Simulation summary

Q: What does PBEsol, with HSE06's band energies give for AgIn5Se8 (P-42m, No. 111)?
A: The acoustic phonons' share of the holes' resistance, to the nearest 5% is 10 %, the momentum relaxation time of holes is 3 fs, the hole mobility along c, where the crystal is tetragonal, trigonal or hexagonal is 1 cm²/(V s), the hole mobility from full matrix elements, along the best axis is 6 cm²/(V s), the size of the Seebeck coefficient with 10¹⁸ holes per cm³, by that model is 670 μV/K and the holes' density-of-states mass on HSE06's bands is 5.41 mₑ.

Task: estimate the r2SCAN+rVV10 result for In4Ge4Si4AsP3 (P21, No. 4).
Answer: net moment 0.00 μB/atom

Task: estimate the r2SCAN result for γ-MgAgSb.
Answer: density 6.12 g/cm³, energy above competing phases 20 meV/atom, cohesive energy 2.64 eV/atom and states at Fermi level 0.12 per eV per atom

Q: What does r2SCAN give for CaV2O6 (P-3, No. 147)?
A: The electronic permittivity by r2SCAN is 4.29.

Q: What does r2SCAN+rVV10 give for RaPo (Fm-3m)?
A: The volume is 49.6 Å³/atom.

Q: What does r2SCAN give for the Sn2SbO6(1 1 0) surface (P42/mnm, No. 136)?
A: The work function is 5.05 eV.

Q: What does HSE06 give for CdZn2TeBr4 (I-4m2, No. 119)?
A: The calculated least direct gap is 2.73 eV.

Q: What does r2SCAN give for AlB2-type ThSi2?
A: The calculated band gap is 0.00 eV.
Experimentally, it has a band gap of 0 eV (β, a metal, no gap).

Q: What does r2SCAN give for InSnS2 (P4/mmm, No. 123)?
A: The bulk modulus is 61 GPa.

Q: What does r2SCAN give for ScAl3 (I4/mmm, No. 139)?
A: The energy of formation is -0.43 eV/atom.
In experiments on ScAl3 (L12 ordered cubic, Pm-3m), the formation enthalpy is -174 kJ/mol (300 K).

Task: estimate the anisotropic Eliashberg theory in r2SCAN result for Ti4VMo3C8 (R-3m, No. 166).
Answer: superconducting temperature by anisotropic Eliashberg theory in r2SCAN 11.4 K

Task: estimate the r2SCAN+rVV10 result for the Cu2S(2 2 1) surface (Pn-3m, No. 224).
Answer: surface energy 0.27 J/m2

Task: estimate the r2SCAN result for KVMoO6 (Cc, No. 9).
Answer: energy of formation -2.33 eV/atom

Task: estimate the r2SCAN result for Cu2MgSiSe2S2 (C2).
Answer: bulk modulus 74 GPa

Q: What does r2SCAN+rVV10 give for the TaNbAs2(0 1 5) surface (Imm2, No. 44)?
A: The surface energy is 2.35 J/m2.

Q: What does r2SCAN give for BaAg6Al4Ge2O12 (C2/m, No. 12)?
A: The shear modulus is 59 GPa and the Young's modulus is 154 GPa.